Calculated properties

Task: estimate the DFT (PBEsol) result for hexagonal LaPtZn (space group P-6m2) (remark: without LO-TO splitting).
Answer: top zone-centre optical mode 201 1/cm

Task: estimate the revTPSS result for tetragonal HfZrCu (space group P4/nmm).
Answer: density of electronic states g(E) within roughly 0.2 eV on either side of the Fermi level 0.605 states/eV per atom

Task: estimate the HSE06 hybrid DFT result for cubic AgCuSb (space group F-43m).
Answer: volume 19.7 Å3/atom

Q: What does PET-OMat-S (machine-learned potential) give for tetragonal LaSc4 (space group I4/mmm)?
A: The elastic Debye temperature θ_D is 254.5 K.

Task: estimate the N12 result for trigonal Al2BAs3 (space group P3m1) (uniaxial strain ε = -0.5% along [0001]).
Answer: computed band gap 0.48 eV

Q: What does DFT (PBEsol) give for trigonal Lu3Zr2N4 (space group P-3m1)?
A: The ρ(300 K) is 46.4 μΩ-cm.

Task: estimate the HSE06 hybrid DFT result for TiSe2 (space group Pbcn).
Answer: volume 21.8 Å3/atom
Measurements on TiSe2 (P-3m1) find a volume of 21.60 Å³/atom (diffraction).

Task: estimate the r2SCAN meta-GGA result for tetragonal La2Mn2O3Te2 (space group I4/mmm) (in the La2Mn2O3Se2 lattice) (remark: without LO-TO splitting).
Answer: top zone-centre optical mode 454 1/cm

Q: What does PET-MAD-S 1.6 (machine-learned potential) give for tetragonal LiZn2GaPb (space group I-4m2)?
A: The formation energy from the elements is 0.04 eV atom⁻¹.

Task: estimate the HSE06 hybrid DFT result for orthorhombic ZnGaNO (space group Pmc2_1) (in the ZnAlNO lattice).
Answer: computed band gap 2.94 eV

Q: What does rSCAN give for Ca2Zn3Se5 (space group R3m) (remark: doubtful: it includes the strain energy of another functional's geometry)?
A: The formation energy from the elements is -1.22 eV atom⁻¹.

Task: estimate the HSE06 hybrid DFT result for monoclinic MgHgO2 (space group C2/c).
Answer: computed min. direct gap 3.664 eV

Q: What does r2SCAN meta-GGA give for Zn2SeTe (space group R3m)?
A: The length of lattice vector a is 4.170 angstrom, the cell length c is 20.41 angstrom, the D_calc is 5.468 g/cc, the mean distance to the closest neighbouring atom is 2.504 angstrom, the shortest bond length from Te to its first coordination sphere is 2.595 angstrom and the d_max from Te to its first coordination shell is 2.642 angstrom.

Q: What does r2SCAN meta-GGA give for cubic Co3NiSi8 (space group Pm-3m) (+3% (110) biaxial strain)?
A: The density of electronic states g(E) within roughly 0.4 eV on either side of the Fermi level is 0.287 states/eV per atom, the E(ε) − E(0) is 20.91 meV atom⁻¹ and the direction-averaged in-plane stress σ_ip (positive for tension) is 8.465 GPa.

Task: estimate the PET-OMat-S+D3(BJ) (machine-learned potential) result for orthorhombic InAl2P2As (space group Imm2).
Answer: formation energy from the elements -0.40 eV atom⁻¹

Task: estimate the HSE06 hybrid DFT result for tetragonal Ag3Pd (space group I4/mmm) (in the Ag3Cu lattice).
Answer: density of electronic states g(E) within roughly 0.2 eV on either side of the Fermi level 0.227 states/eV per atom and mean magnitude of the group velocity on the Fermi surface 12.77 10⁵ m/s

Task: estimate the MACE-MPA-0 (machine-learned potential) result for orthorhombic Sr2Ru4Ge2AsP (space group Amm2).
Answer: minimum optical phonon frequency ω_min at the Γ point (imaginary modes negative) 86.24 1/cm

Q: What does DFT (PBEsol) give for monoclinic In2BNP2 (space group Cm) (uniaxial strain ε = -2.25% along [001])?
A: The volume is 16.7 Å3/atom.

Task: estimate the DFT (PBEsol) result for monoclinic Pd10ZnCd (space group C2/m).
Answer: bulk modulus 186 GPa

Task: estimate the evGW0@PBEsol result for Sc2AlN3 (space group P-3m1) (-0.5% biaxial strain in the (0001) plane).
Answer: computed min. direct gap 3.147 eV

Task: estimate the DFT (PBEsol) result for monoclinic BaSr3Li4Sb4 (space group C2/m).
Answer: volume 28.0 Å3/atom

Task: estimate the r2SCAN meta-GGA result for rhombohedral Sn2Ge2SSe3 (space group R3m) (uniaxial strain ε = +0.75% along [11-20]).
Answer: computed band gap 0.25 eV

Q: What does MACE-MPA-0+D3(BJ) (machine-learned potential) give for rhombohedral Sr3Bi2Se6 (space group R-3m) (uniaxial strain ε = -0.5% along [1-100])?
A: The volume is 29.3 Å3/atom.

Q: What does MACE-MPA-0 (machine-learned potential) give for trigonal In3NAsSb (space group P3m1) (uniaxial strain ε = +0.5% along [1-100])?
A: The volume is 26.7 Å3/atom.

Q: What does r2SCAN meta-GGA give for trigonal BaSWO6 (space group P3) (remark: without LO-TO splitting)?
A: The top zone-centre optical mode is 1013 1/cm.

Q: What does HSE06 hybrid DFT give for monoclinic LaYMo2N6 (space group Pm) (uniaxial strain ∥ [001]: +2.4%, transverse dimensions constant)?
A: The computed band gap is 2.17 eV.

Task: estimate the PET-OMat-S (machine-learned potential) result for tetragonal Ru2Rh4In5Ga (space group I4mm).
Answer: Voigt–Reuss–Hill shear modulus 61.74 GPa, E_Hill 163.3 GPa, highest zone-center phonon frequency of the computed cell 216.5 1/cm, energy of mixing ΔE_mix (reference states: RuRh2Ga3 and RuRh2In3, both in space group P4/mmm) 19.66 meV atom⁻¹, isotropic Poisson ratio (VRH) 0.323 and polycrystalline P-wave velocity 4.721 km s⁻¹

Q: What does BEEF-vdW give for GaAl3N3As (space group P3m1) (on the lattice of GaAl3N3Sb)?
A: The density of electronic states g(E) within roughly 0.2 eV on either side of the Fermi level is 0.165 states/eV per atom.

Task: estimate the HSE06 hybrid DFT result for rhombohedral InSi2 (space group R-3m) (remark: without LO-TO splitting).
Answer: top zone-centre optical mode 459 1/cm

Q: What does DFT (PBEsol) give for cubic LuAl (space group Pm-3m) (uniaxial strain ε = +0.8% along [001]) (remark: without LO-TO splitting)?
A: The top zone-centre optical mode is 240 1/cm.

Task: estimate the rVV10 result for alpha-bismuth(III) telluride (uniaxial strain ε = +1.5% along [11-20]).
Answer: E(ε) − E(0) 1.083 meV atom⁻¹ and stress along the uniaxial loading direction (positive for tension) 0.637 GPa

Q: What does rev-vdW-DF2 give for rhombohedral Sb2S2Te (space group R-3m) (+1.5% (0001) biaxial strain)?
A: The volume is 27.2 Å3/atom.